Calculated properties

With r2SCAN+U, we obtain for NiMnAc2O6 [R-3] a maximum local magnetic moment of 2.75 μ_B and a magnetic polarization J of 0.48 T. Calculations on orthorhombic Mn1 O3 Th1 [Pnma] with r2SCAN+U yield a density of 8.41 g/cm^3 and an energy relative to the most stable decomposition products of 141 meV atom⁻¹. With r2SCAN+U, we obtain for VCO3 [R-3c] a spin polarisation of the current along its most favourable direction of 0.0 %, a maximum altermagnetic spin splitting of 0.00 eV, an avg. altermagnetic splitting ΔE_avg of 0.000 eV and an energy by which the lowest altermagnetic ordering is favored over its best non-AM competitor of -6.3 meV per magnetic atom. Calculations on orthorhombic F7 K1 Sc2 [Cmmm] with r²SCAN yield an incompressibility of 83 GPa. With GGA-PBE, we obtain for tetragonal Ge2 Ho1 Pt2 [I4/mmm] an average volume per atom of 18.8 Å3/atom. With r²SCAN, we obtain for tetragonal Co1 Fe1 Ge1 Ru1 [P4/nmm] a maximum local magnetic moment of 3.15 μ_B, a magnetic polarization J of 1.18 T, a spin polarization ratio at the Fermi energy (absolute value) of 74 % and a min(E_non-FM) − E_FM of 69 meV per magnetic atom. Experiment gives Co1 Fe1 Ge1 Ru1 (F-43m) a saturation moment per atom of 1.25 μB (5 K, isothermal magnetisation). With r²SCAN, we obtain for monoclinic F6 Sr1 Zr1 [P2₁/m] a calculated electronic band gap of 6.88 eV. With HSE06, we obtain for CeMgF6 [Fm-3m] a calculated electronic band gap of 5.26 eV. With r²SCAN, we obtain for Fe8Rh3Al [Imm2] a density of 8.59 g/cm^3, an energy relative to the most stable decomposition products of 79 meV atom⁻¹, a crystal binding energy relative to isolated atoms of 4.99 eV per atom and a density of states at the Fermi level of 0.56 per eV per atom. With r²SCAN, we obtain for ReGa4 [P4/mmm] a maximum local magnetic moment of 0.61 μ_B, a magnetic polarization J of 0.00 T, a spin polarization ratio at the Fermi energy (absolute value) of 0.0 % and a min(E_non-FM) − E_FM of -3 meV per magnetic atom. With r2SCAN+rVV10, we obtain for rhombohedral In4 P4 S1 Zn1 [R3m] a magnetic moment of 0.00 μB per atom. With r²SCAN, we obtain for orthorhombic Al1 Cu1 Pt2 [Pmmn] a formation energy from the elements of -0.72 eV per atom. Calculations on TlCaHfF7 [Cmcm] with r²SCAN yield a calculated electronic band gap of 5.92 eV. Calculations on monoclinic Ba1 La1 Li1 O6 W1 [C2/c] with HSE06 yield an average volume per atom of 13.0 Å3/atom. With r2SCAN+U+rVV10, we obtain for tetragonal Cl6 Co1 Ni1 Tl2 [P4/mmm] a calculated electronic band gap of 2.60 eV. With HSE06, we obtain for trigonal K2 Mo3 Se6 W3 [P31m] a calculated E_g^dir of 0.68 eV.